First-principles data

* corundum-type Ta₂Mg₄O₉: r²SCANh volume per atom 10.7 A^3/atom; vs expt.: volume 10.82 Å³/atom (diffraction)
* Ti₃GeC₂ MAX phase: AM05 volume per atom 12.0 A^3/atom
* USi₃ (space group Pm3̄m): revPBE volume per atom 16.5 A^3/atom; vs expt.: volume 16.36 Å³/atom (diffraction)
* BSb (space group F4̄3m): MS2 volume per atom 18.0 A^3/atom
* LaCuOS (space group P4/nmm): AM05 volume per atom 16.3 A^3/atom; vs expt.: volume 17.00 Å³/atom (diffraction)
* CuYb₂BaO₅ (space group Pnma): r²SCAN+rVV10 volume per atom 13.1 A^3/atom; vs expt.: volume 13.28 Å³/atom (diffraction)
* A15 V₃Ge (space group Pm3̄n): PBE volume per atom 13.5 A^3/atom; vs expt.: volume 13.65 Å³/atom (diffraction)
* Heusler GaTiNi₂ (space group Fm3̄m): PET-OMat (a learned potential that was trained on PBE), at its own relaxed structure and not DFT's volume per atom 12.7 A^3/atom; vs expt.: volume 12.71 Å³/atom (diffraction)
* rock-salt RbF: r²SCAN, at 300 K with vibrations volume per atom 23.1 A^3/atom; vs expt.: volume 22.43 Å³/atom (diffraction)
* EuK₂GeSe₅ (space group P2₁/c): PBEsol volume per atom 28.0 A^3/atom; vs expt.: volume 29.22 Å³/atom (167 K, diffraction)
* Bi2Mo2O9 (space group P21/c): optB88-vdW volume per atom 15.0 A^3/atom; vs expt.: volume 14.81 Å³/atom (diffraction)
* euclase (BeAlSiO₅H): vdW-DF2 volume per atom 9.2 A^3/atom; vs expt.: volume 8.67 Å³/atom (diffraction)
* demicheleite-(I) (BiSI): vdW-DF-cx volume per atom 29.8 A^3/atom; vs expt.: volume 29.62 Å³/atom (diffraction)
* B20 MnSi (space group P213): PET-OMATPES (a learned potential that was trained on r²SCAN), at its own relaxed structure and not DFT's volume per atom 11.3 A^3/atom; vs expt.: volume 11.84 Å³/atom (diffraction)
* BiTlS₂ (space group R3̄m): HSE06 volume per atom 27.3 A^3/atom; vs expt.: volume 26.59 Å³/atom (295 K, diffraction)
* V₂Ba₃O₈ (space group R3̄m): PBE0 volume per atom 15.9 A^3/atom; vs expt.: volume 15.88 Å³/atom (diffraction)
* cubic SnNb₃: PET-OMATPES (a learned potential that was trained on r²SCAN), at its own relaxed structure and not DFT's volume per atom 18.9 A^3/atom; vs expt.: volume 18.33 Å³/atom (diffraction)
* Sn₂RbBr₅ (space group I4/mcm): HSE06 volume per atom 34.9 A^3/atom
* IrSi₃ (space group P6₃mc): vdW-DF2 volume per atom 17.7 A^3/atom; vs expt.: volume 13.57 Å³/atom (diffraction)
* Sn₂Ir (space group Fm3̄m): RPBE volume per atom 22.6 A^3/atom; vs expt.: volume 21.22 Å³/atom (diffraction)
* bytízite (Cu₃SbSe₃): PBE0 volume per atom 21.2 A^3/atom; vs expt.: volume 20.70 Å³/atom (diffraction)
* rock-salt SrS: r²SCANh volume per atom 27.5 A^3/atom; vs expt.: volume 27.26 Å³/atom (diffraction)
* chrysoberyl (Al₂BeO₄): MACE-MPA-0 (a learned potential that was trained on PBE), at its own relaxed structure and not DFT's volume per atom 8.4 A^3/atom; vs expt.: volume 8.12 Å³/atom (298 K, diffraction)
* chalcopyrite InLiTe₂ (space group I4̄2d): BEEF-vdW volume per atom 34.9 A^3/atom
* CaZn2N2 (space group P-3m1): vdW-DF3-opt2 volume per atom 12.2 A^3/atom
* AgAuTe4 (space group P2/c): rev-vdW-DF2 volume per atom 28.0 A^3/atom; vs expt.: volume 27.76 Å³/atom (diffraction)
* MnGa4 (space group Im-3m): HSE06+D3 volume per atom 17.2 A^3/atom
* chalcopyrite GaLiTe₂: HSEsol volume per atom 29.1 A^3/atom
* CsTa₃O₁₂Se₂ (space group P3̄m1): r²SCAN+D3 volume per atom 15.5 A^3/atom; vs expt.: volume 15.47 Å³/atom (293 K, diffraction)
* cubic Hf₃N₄: HSE06 volume per atom 10.7 A^3/atom; vs expt.: volume 10.75 Å³/atom (diffraction)
* CsCl-type CuY: SCAN volume per atom 20.6 A^3/atom
* orthorhombic CuGeO3 (space group Pmma): RPBE (remark: it relaxed far from the starting structure) volume per atom 18.2 A^3/atom; vs expt.: volume 11.95 Å³/atom (diffraction)